Computed values

rhombohedral InAlP2 [R3m], on the lattice of GaAlP2 / HSE06@PBE / calculated lowest direct band-gap energy E_dir 3.016 eV; vs experiment: Al0.5In0.5P (alloy, F-43m): smallest direct gap 2.69 eV (film, 5 K)
CsRbHfI6 [F-43m] / PBE / Voigt–Reuss–Hill shear modulus 4.22 GPa / VRH Young's modulus 10.82 GPa / stiffness matrix element C11 12.32 GPa / stiffness matrix element C12 6.27 GPa / stiffness matrix element C44 5.27 GPa
tetragonal CaTiO2Se [P4/mmm] / PBE / E_f -2.3 eV atom⁻¹
rock-salt CdS [Fm-3m] / PBE+D3(BJ) / density 5.997 g/cm3 / average distance from each atom to its closest neighbor 2.715 Å / cell parameter a 5.429 Å / minimum Cd–neighbor distance d_min 2.715 Å; vs experiment: a = 5.464 Å (powder); CdS (greenockite, P63mc): density 4.819 g/cm³